- In₃VO₆ [R3], spins alternating (10-11) planes: HSE06 maximum atom-resolved spin moment 1.843 μB
- InGeP [P6₃mc]: OFR2 calculated bandgap 0.0 eV
- K₂SiAs₂ [Ibam]: PBEsol bulk modulus K 23 GPa
- Ni3In [Pm-3m], +4.5% shear strain between [001] and [110]: MS2 calculated bandgap 0.0 eV [expt.: unstrained Ni3In (P63/mmc): band gap 0 eV (a metal, no gap)]
- Tl₃AlNi₆Y₂ [C2/m], +2% biaxial strain in the (100) plane: PBEsol calculated bandgap 0.0 eV
- Zn₄P₂BrCl [I4̄]: r2SCAN volume per atom 23 Å3/atom
- HfTaTi2O8 [C2/m]: PET-OMat-S (machine-learned potential) lowest zone-centre optic mode frequency (negative when imaginary) 48.31 cm⁻¹
- Sn₂Hf [Cmcm], +4.5% shear strain between [001] and [010]: MS2 mean density of states in a window of roughly ±0.2 eV centred on EF 0.360 states/eV per atom, total energy per atom referenced to zero strain 7.110 meV per atom, σ_shear 2.252 GPa
- YCo2Ga2 [I4/mmm]: r2SCAN unit-cell edge length a 4.043 Å, lattice parameter c 9.713 Å, volumetric mass density 7.244 g cm⁻³, average nearest-neighbour interatomic distance 2.483 Å
- SnCoAg₂S₄ [I4̄], +1% biaxial strain in the (001) plane, other dimensions held: r2SCAN maximum atom-resolved spin moment 2.372 μB, total energy per atom referenced to zero strain 1.810 meV per atom, direction-averaged in-plane stress σip (positive for tension) 1.262 GPa
- In₃Ti₂Hf₃ [Immm], +2.4% shear strain between [001] and [100]: PET-MAD-S 1.6 (machine-learned potential) total energy per atom referenced to zero strain 2.056 meV per atom, σ_shear 1.381 GPa
- 2H-TaSe₂, -3% uniaxial strain along [11-20], other dimensions held: HSE06+D3(BJ) calculated bandgap 0.0 eV [expt.: unstrained TaSe2 (2H, P63/mmc): band gap 0 eV (a metal, no gap)]
- CoIrTi₂ [R3̄m]: OFR2 magnetic moment 0.0 μB per atom
- PbCdTl₂S₄ [I4̄2m]: HSE06 calculated bandgap 1.3 eV
- CuNi₂Pt₄Co [P4mm]: PBEsol+SOC mean density of states in a window of roughly ±0.2 eV centred on EF 1.220 states/eV per atom, maximum atom-resolved spin moment 1.864 μB, maximum absolute site-resolved orbital moment m_orb 0.065 μB
- Cd₄Hg₂S₃Se₃ [P3m1], on the lattice of Hg2Zn4S3Se3: r2SCANh calculated bandgap 1.2 eV